rock salt AgBr [Fm3̄m]; MS2; elastic constant C33 64.1 GPa; elastic constant C44 6.3 GPa; elastic constant C66 6.3 GPa [observed: C44 = 7.28 GPa (rock salt, single crystal)]
A15 V3Si [Pm-3n]; revTPSS; elastic constant C33 268 GPa; elastic constant C44 72.7 GPa; elastic constant C66 72.7 GPa [observed: C44 = 80.99 GPa (A15, single crystal, 298 K)]
Ni3Si [Pm-3m]; MS2; elastic constant C33 360 GPa; elastic constant C44 143 GPa; elastic constant C66 143 GPa
α-AgGaO2 [R-3m]; r2SCAN+D3; elastic constant C33 463 GPa; elastic constant C44 12.5 GPa; elastic constant C66 85.4 GPa
monazite-type PbCrO₄; PBE+D3 (remark: D3 may have made this false); elastic constant C33 65.3 GPa; elastic constant C44 23.4 GPa; elastic constant C66 16.0 GPa
chalcopyrite AgGaS₂ [I4̄2d]; r2SCAN+D3; elastic constant C33 80.8 GPa; elastic constant C44 21.0 GPa; elastic constant C66 33.0 GPa [observed: C33 = 75.1 GPa (chalcopyrite), C44 = 24.1 GPa (tetragonal, single crystal, 298 K), C66 = 30.8 GPa (tetragonal, single crystal, 298 K)]
filled skutterudite PrRu₄P₁₂; BLYP; elastic constant C33 252 GPa; elastic constant C44 94.8 GPa; elastic constant C66 94.8 GPa
LaPO₄ [P2₁/c]; revPBE; elastic constant C33 114 GPa; elastic constant C44 38.9 GPa; elastic constant C66 41.3 GPa
LaPdBi [F-43m]; r2SCAN+D3; elastic constant C33 142 GPa; elastic constant C44 31.2 GPa; elastic constant C66 31.2 GPa
YAl2 [Fd-3m]; r2SCAN0; elastic constant C33 202 GPa; elastic constant C44 73.8 GPa; elastic constant C66 73.8 GPa
CeRhAs [Pnma]; r2SCAN+rVV10; elastic constant C33 219 GPa; elastic constant C44 32.1 GPa; elastic constant C66 41.6 GPa
clinopyroxene LiCrGe₂O₆ [P2₁/c]; HSE06+D3; elastic constant C33 185 GPa; elastic constant C44 65.5 GPa; elastic constant C66 74.4 GPa